Q: What does PET-OMAD-S (machine-learned potential) give for cubic BN (remark: without LO-TO splitting)?
A: The highest zone-center phonon frequency is 1026 cm⁻¹.
In the lab, it shows a highest zone-centre phonon of 1056 cm⁻¹ (zinc blende (cubic), Raman scattering).

Q: What does PBEsol give for HfZr3H8 (I4/mmm)?
A: The volume is 8.8 Å³ per atom.

Q: What does r2SCAN+rVV10 give for the Mn-Fe-Ir-Al compound MnFeIr₆Al₄ (No. 12)?
A: The density of states within about 0.4 eV of the Fermi level is 0.188 states/eV per atom, the spin polarisation near the Fermi level is 44.56 % and the largest spin moment on one atom is 3.891 μB.

Q: What does PBEsol give for kesterite-type Cu₂ZnSnS₄ (remark: without LO-TO splitting)?
A: The highest zone-center phonon frequency is 339 cm⁻¹.
When Cu2ZnSnS4 (I-4) is measured, the highest zone-centre phonon is 352 cm⁻¹ (single crystal, polarised Raman scattering).